When MnSn$_2$ (#140) is calculated with r2SCANh, the formation energy from the elements is 0.06 eV per atom. Experiment gives it a formation enthalpy of -0.0947 eV/atom (tetragonal, 298 K).
When orthorhombic CrB is calculated with RPBE, the volume per atom is 8.5 Å3/atom. Experimentally, it has a volume of 8.50 Å³/atom (diffraction).
We ran r2SCAN0 on CePO4 (P21/c) and found that its unit-cell edge length a is 6.449 Å, its lattice constant b is 7.016 Å, its unit-cell edge length c is 8.184 Å and its beta is 126.27 deg. Experimentally, it has b = 7.016 Å (diffraction, on the paper's own axes).
When LaCuOS (P4/nmm) is calculated with r2SCANh, the formation energy from the elements is -2.33 eV per atom.
When Co$_2$Si (#62) is calculated with PBE+D3, the magnetization M is 0.15 μ_B/atom.
We ran SCAN on skutterudite LaOs$_4$Sb$_{12}$ and found that its magnetization M is 0.00 μ_B/atom.
We ran r2SCAN0 on chalcopyrite ZnSnP$_2$ (#122) and found that its volume per atom is 22.4 Å3/atom.
We ran r2SCAN0 on orthoferrite TbFeO$_3$ (remark: 4f levels left out) and found that its computed bandgap energy is 5.12 eV.
When Pb7O4(BO3)Br3 (C2/c) is calculated with PBE+D3, the volume per atom is 21.6 Å3/atom. In the lab, Pb7O4(BO3)Br3 (C2/c) shows a volume of 21.17 Å³/atom (293 K, diffraction).
We ran PBE+D3 on Eu$_2$W$_3$O$_{12}$ (#15) (remark: D3 may have made this false) and found that its m$_{spin}$(Eu) is 5.99 Bohr magnetons.
When SrMg$_3$SiN$_4$ (#88) is calculated with B3LYP, the computed minimum direct band gap is 4.58 eV.
We ran LDA on Li$_2$GeO$_3$ (#36) and found that its unit-cell edge length a is 9.446 Å, its lattice constant b is 5.361 Å and its unit-cell edge length c is 4.783 Å. As measured, it has a = 9.634, b = 5.481, c = 4.843 Å (diffraction, on the paper's own axes).